Calculated properties

molybdenum diselenide (MoSe₂) (C2/m), 1.5 GPa
functional: rVV10
cell volume per atom: 20.9 Å^3/atom

V₄O₉ (Pnma), uniaxially strained by +0.5% along [010]
functional: HSE06
remark: doubtful: the cell isn't fully relaxed
cell volume per atom: 11.9 Å^3/atom
experiment: unstrained V4O9 (Pnma): volume 11.76 Å³/atom (diffraction)

Ta₂AsP (Imm2), Imm2 atomic arrangement with 17% mixed pairs
functional: r2SCAN
cell volume per atom: 16.6 Å^3/atom

CoAgCu5 (R3m)
functional: EAM (force field)
cell volume per atom: 12.7 Å^3/atom

Ag₃TlZrS₄ (P-43m), -1% (001) biaxial strain
functional: r2SCAN
cell volume per atom: 27.1 Å^3/atom

Cs₃FeO₄ (I4/mmm)
functional: PBEsol
cell volume per atom: 22.1 Å^3/atom

NaCrSe2 (P-3m1), at 1.5 GPa
functional: MACE-MPA-0 (machine-learned potential)
cell volume per atom: 20.7 Å^3/atom
experiment: NaCrSe2 (R-3m) at ambient pressure: volume 20.50 Å³/atom (300 K, diffraction)

Ba2AcLaO4I2 (Cm)
functional: PBEsol
cell volume per atom: 25.8 Å^3/atom

LaRu12B6 (R-3m)
functional: HSE06
cell volume per atom: 12.3 Å^3/atom

Cr3PtAu4 (P2/m)
functional: PET-OMat-S (machine-learned potential)
cell volume per atom: 16.7 Å^3/atom

Gd₃Al₂Ge₂ (Cmcm)
functional: PBE+U
cell volume per atom: 23.1 Å^3/atom

fergusonite lutetium niobate (C2/c), uniaxially strained by -2% along [010]
functional: HSE12s+SOC
cell volume per atom: 11.6 Å^3/atom

Ti₃Pd₅ (P4/mmm), 15 GPa
functional: MEAM (force field)
cell volume per atom: 14.1 Å^3/atom

Al2GaSb2As (I4mm)
functional: PET-OMAD-S (machine-learned potential)
cell volume per atom: 21.5 Å^3/atom

ZrWTi₂Si₄ (Pmmm)
functional: r2SCAN
cell volume per atom: 15.3 Å^3/atom

As₈Te₃ (R-3m)
functional: r2SCAN+D3(BJ)
cell volume per atom: 24.1 Å^3/atom